Calculated properties

monoclinic SnWO5 (Pm) (+1.2% uniaxial deformation along [001]) was studied in DFT (PBE), where its volume equals 14 Å³ per atom.

hexagonal AuCuIn (P63/mmc) was studied in DFT (PBEsol), where its volume equals 17 Å³ per atom.

cubic CsLiTa2O6 (Fm-3m) was studied in DFT (PBE), where its volume equals 13 Å³ per atom.

Within MACE-MPA-0 (machine-learned potential), tetragonal NaAg2PS4 (I-42m) (-1.2% uniaxial deformation along [001]) is found to have a volume of 23 Å³ per atom.

Within DFT (PBEsol), VHfCN (P4/mmm) is found to have a volume of 10 Å³ per atom.

rhombohedral Ag2MgC2O6 (R-3) was studied in DFT-LDA, where its volume equals 11 Å³ per atom.

Within PBE+U, tetragonal PbTiO3 (remark: doubtful: it relaxed to a cell whose proportions differ from the given one's by over 8%) is found to have a volume of 14 Å³ per atom. Experimentally, it has a volume of 12.66 Å³/atom (90 K, diffraction).

delafossite CuInO2 was studied in r2SCAN meta-GGA, where its volume equals 14 Å³ per atom. In the lab, it shows a volume of 13.60 Å³/atom (diffraction).

Within DFT (PBE), HfSi2O6 (C222) (at 4 GPa) is found to have a volume of 17 Å³ per atom.

CaF2-type CoSi2 (biaxially strained by -3% in the (001) plane) was studied in GFN1-xTB (tight binding), where its volume equals 14 Å³ per atom. When unstrained CoSi2 (Fm-3m) is measured, the volume is 12.87 Å³/atom (diffraction).

Within MACE-MPA-0 (machine-learned potential), GeS (R3m) (-4.5% biaxial strain in the (0001) plane) (remark: doubtful: it relaxed to a cell whose proportions differ from the given one's by over 8%) is found to have a volume of 21 Å³ per atom. Measurements on unstrained GeS (Pnma) find a volume of 20.48 Å³/atom (diffraction).

Within PBE+U, tetragonal Sr2VGe2O8 (P4bm) is found to have a volume of 15 Å³ per atom.